Calculated properties

[r²SCAN+U] MnSnTeO6 (P321): formation energy = -1.7 eV per atom
[r2SCAN meta-GGA] Zn2Sn2AsP3 (C2): formation energy = -0.3 eV per atom
[r²SCAN+U] KCaCuMg2V3O12 (#15): atomic volume = 13 A^3/atom
[r2SCAN meta-GGA] defect chalcopyrite MnGa2Se4: ρ = 4.81 g cm⁻³, E_hull (compound itself excluded from the hull) = -16 meV per atom, crystal binding energy relative to isolated atoms = 3.51 eV per atom
[derived from DFT (r²SCAN)] β-Ga2O3: Eg (r2SCAN starting point of G0W0) = 3.01 eV
[GGA-PBEsol] CrB-type ThPt: atomic volume = 24 A^3/atom
[r2SCAN meta-GGA] Sr4As2O (#139): bulk elastic modulus = 51 GPa
[r²SCAN+U] Na5Ni9O16 (#10): formation energy = -1.2 eV per atom
[r²SCAN+DMFT at 600 K, paramagnetic] GaV3O8 (#8): largest unscreened (instantaneous) local moment along one axis within DMFT = 1.58 μ_B, largest dynamically screened local magnetic moment along a single axis in the paramagnetic phase (DMFT) = 0.90 μ_B
[r2SCAN meta-GGA] antiperovskite Co3InN: atomic volume = 11 A^3/atom
[HSE06 hybrid DFT] AlVO3 (#148): maximum atomic magnetic moment μ_max = 1.50 μ_B, saturation magnetization = 0.00 T, magnetic energy difference ΔE = E_other − EFM (lowest-energy other order) = -34 meV per magnetic atom
[the RPA on the volume (on PBEsol's orbitals)] NaLiV2O6 (C2/c): RPA equilibrium volume = 12.48 A^3/atom; vs expt.: volume = 13.27 Å³/atom (diffraction)
[r2SCAN meta-GGA] Si2BP (I-42d), (001) surface (remark: may be polar): E_surf = 1.8 J m⁻²
[r2SCAN meta-GGA] Fe13Ge3 (Pm-3m), (110) surface: E_surf = 1.9 J m⁻²
[PBEsol+DMFT at 600 K, paramagnetic] HfWN2 (#62): DMFT mass enhancement = 1.05, DMFT Sommerfeld coefficient Cel/T per formula unit = 2.6 mJ/(mol K²), instantaneous on-site magnetic moment m_inst (DMFT) = 1.649 μ_B, DMFT persistent local moment = 0.07 μ_B, DMFT-calculated electronic gap of the paramagnet = 0.0 eV
[HSE06 hybrid DFT] chalcopyrite CuBSe2 (I-42d): calculated bandgap = 2.4 eV
[r2SCAN meta-GGA] Y3In5O12 (Ia-3d): atomic volume = 14 A^3/atom
[r2SCAN meta-GGA] Ir: ρ = 22.47 g cm⁻³, E_hull (compound itself excluded from the hull) = 0 meV per atom, crystal binding energy relative to isolated atoms = 7.12 eV per atom, electronic density of states at the Fermi level N(EF) = 0.87 per eV per atom; vs expt.: density = 22.5 g/cm³ (given as specific gravity), cohesive energy = 6.93 eV per atom
[r2SCAN meta-GGA] ZrBe (Cmcm): ρ = 5.12 g cm⁻³, E_hull (compound itself excluded from the hull) = 64 meV per atom, crystal binding energy relative to isolated atoms = 4.83 eV per atom, electronic density of states at the Fermi level N(EF) = 0.75 per eV per atom
[r²SCAN+U] Sr2AgPb2FeO6 (#30): calculated smallest direct band-gap energy Eg,dir = 2.05 eV
[r2SCAN meta-GGA] ZrTiCo (#74): shear modulus G = 69 GPa, Young's modulus E = 175 GPa
[r²SCAN+U+rVV10] Mn2V3O8 (#12): bulk elastic modulus = 153 GPa
[spin-polarised G0W0 from HSE06] NiTeO3 (#62): height of the lowest empty d state above the conduction band bottom from one-shot GW on top of HSE06 = 0.00 eV
[G0W0 with spin-orbit coupling] HgNO3 (#4): calculated bandgap = 5.2 eV